Computed values

When KHoCrO4 (P212121) is calculated with PBE+U, the a is 5.618 angstrom, the b-axis lattice constant is 6.791 angstrom and the c lattice constant is 9.748 angstrom.

When trigonal MoReS4 (P-3m1) (P = 6 GPa) is calculated with LDA, the D(E) averaged from about 0.4 eV below to about 0.4 eV above EF is 0.416 states/eV per atom.

When AuInF4 (Cmmm) is calculated with r²SCAN+D3(BJ), the V/N is 16.7 A^3/atom.

When monoclinic CoNi3Si4 (Pm) (under biaxial strain of +3% in the (010) plane) is calculated with GFN1-xTB (tight binding), the V/N is 13.5 A^3/atom.

We ran PBEsol on tetragonal In3Sn (I4/mmm) and found that its formation energy from the elements is 0.00 eV/atom.

When tetragonal SiZrO4 (I-4m2) is calculated with PBE, the lowest optical-branch frequency at the BZ center (negative for an imaginary mode) is 103.7 1/cm.

When trigonal Ga3Al3As5Sb (P3m1) is calculated with PBEsol, the V/N is 23.7 A^3/atom.

We ran MACE-MPA-0 (machine-learned potential) on monoclinic ordered Ga0.2Al0.8Sb (Cm) and found that its isotropic shear modulus μ (Hill approximation) is 25.39 GPa, its Young's modulus (Voigt–Reuss–Hill average) is 65.65 GPa, its VRH Poisson's ratio is 0.293, its HV (empirical estimate) is 3.834 GPa, its longitudinal sound speed in the polycrystalline material is 4.454 km s⁻¹ and its aggregate shear-wave velocity VS is 2.411 km s⁻¹.

We ran r2SCAN on zinc rhodate spinel and found that its V/N is 11.1 A^3/atom. In the lab, it shows a volume of 11.12 Å³/atom (diffraction).

We ran PBEsol on tetragonal Hf2Sn2PI (P4mm) and found that its V/N is 22.1 A^3/atom.

We ran PBEsol on tetragonal SrVBi2 (I4/mmm) (under biaxial strain of -0.5% in the (001) plane) and found that its D(E) averaged from about 0.2 eV below to about 0.2 eV above EF is 0.598 states/eV per atom, its spin polarization near EF is 39.52 %, its max. atomic spin moment ms is 2.488 Bohr magnetons, its elastic strain energy is 0.451 meV atom⁻¹ and its half-trace of the in-plane stress tensor (compression negative) is -0.344 GPa.

When trigonal ZrMoN2 (P3m1) is calculated with PBE, the D(E) averaged from about 0.4 eV below to about 0.4 eV above EF is 0.399 states/eV per atom.

When GeSi7 (Cm) (at 2 GPa) is calculated with r2SCAN, the V/N is 20.0 A^3/atom.

When Ga2SbAs (P-4m2) (+1.12% shear strain between [100] and [001]) is calculated with PBE, the calculated band gap Eg is 0.27 eV. Experimentally, unstrained GaAs0.5Sb0.5 (alloy, F-43m) has a band gap of 0.81 eV.

When rhombohedral KCd4P3 (R-3m) (under biaxial strain of +3% in the (0001) plane) is calculated with HSEsol, the calculated band gap Eg is 0.19 eV.

We ran PBEsol on In3GaAl2N6 (P3m1) (+2.4% biaxial strain in the (11-20) plane) (remark: doubtful: the gap is so narrow that the bands may be inverted) and found that its conduction-band effective mass is 0.08 m_e.

When NbP (I41md) (+3% uniaxial strain along [001]) is calculated with PBE, the a is 3.316 angstrom, the c lattice constant is 11.79 angstrom, the crystal density is 6.348 g/cc, the nearest-neighbor distance averaged over all atoms is 2.547 angstrom, the distance from niobium to the closest atom in its first coordination shell is 2.547 angstrom and the distance from Nb to its farthest first-shell neighbor is 2.561 angstrom. As measured, unstrained NbP (I41md) has a density of 6.504 g/cm³ (X-ray). As measured, unstrained NbP (NbP type, room-temperature phase, I41md) has a = 3.325, c = 11.38 Å.

When tetragonal scheelite bismuth vanadium tetraoxide is calculated with r2SCAN, the max. atomic spin moment ms is 0.000 Bohr magnetons.

When hexagonal HfVN2 (P-6m2) is calculated with PBEsol, the V/N is 9.9 A^3/atom.

When rhombohedral SnHgSe2 (R-3m) is calculated with PBEsol, the V/N is 24.3 A^3/atom.

We ran PBE on Pd (Fm-3m) and found that its D(E) averaged from about 0.2 eV below to about 0.2 eV above EF is 2.252 states/eV per atom, its average Fermi velocity is 2.787 10⁵ m/s, its isotropic shear modulus μ (Hill approximation) is 45.42 GPa, its Young's modulus (Voigt–Reuss–Hill average) is 125.3 GPa, its elastic stiffness constant C11 is 206.2 GPa and its elastic stiffness constant C12 is 155.8 GPa. In the lab, it shows a shear modulus of 44.1 GPa (polycrystal, 293 K), a Young's modulus of 123 GPa (fcc), a C11 of 227 GPa (single crystal) and a C12 of 176 GPa (cubic, single crystal, 298 K, adiabatic).

When trigonal Ga3Sc2InN6 (P3m1) is calculated with PET-OMat-S+D3(BJ) (machine-learned potential), the isotropic shear modulus μ (Hill approximation) is 118.5 GPa, the Young's modulus (Voigt–Reuss–Hill average) is 296.9 GPa, the elastic stiffness constant C11 is 383.7 GPa, the elastic stiffness constant C12 is 126.0 GPa, the elastic stiffness constant C13 is 91.83 GPa and the elastic stiffness constant C33 is 415.1 GPa.

When monoclinic hafnium(IV) oxide (P21/c) is calculated with PET-MAD-S 1.6 (machine-learned potential), the V/N is 11.6 A^3/atom. Measurements on HfO2 (P21/c) find a volume of 11.53 Å³/atom (diffraction).

When L12 Pd3Sn (Pm-3m) is calculated with PET-MAD-S 1.6 (machine-learned potential), the V/N is 16.1 A^3/atom. In the lab, it shows a volume of 15.61 Å³/atom (diffraction).